{"formula": "SnGe2O6", "sg": "P-31m", "xc": "MACE-MPA-0 (machine-learned potential)", "volume per atom [Å3/atom]": 10.5}
{"formula": "Rh7Cd", "sg": "Fm-3m", "case": "at the lattice parameters of Rh7In", "xc": "DFT-HSE06", "computed VBM–CBM gap [eV]": 0.00}
{"formula": "Mg6GeO8", "sg": "Fm-3m", "case": "-1.6% isotropic strain within the (001) plane", "xc": "rigid-ion Morse (force field)", "volume per atom [Å3/atom]": 10.0}
{"formula": "TaCo6Si5", "sg": "Cmmm", "case": "under 6 GPa pressure", "xc": "HISS", "computed VBM–CBM gap [eV]": 0.00}
{"formula": "W2TaSe6", "sg": "Cm", "xc": "r2SCAN+D3(BJ)", "volume per atom [Å3/atom]": 20.9}
{"formula": "CdS", "sg": "P63mc", "case": "starting from the P63mc structure", "experimental value": "CdS (F-43m): volume = 24.81 Å³/atom (diffraction)", "xc": "DFT (LDA)", "volume per atom [Å3/atom]": 23.7}
{"formula": "N2O", "sg": "Pnma", "case": "applied [001]–[100] shear of +2.25%", "xc": "mTASK", "remark": "doubtful: the result may have an error that comes from the set-up or the analysis", "electron band mass [m0]": 6.11}
{"formula": "CdI2-type SiS2", "sg": "P-3m1", "xc": "mBEEF", "computed VBM–CBM gap [eV]": 1.97}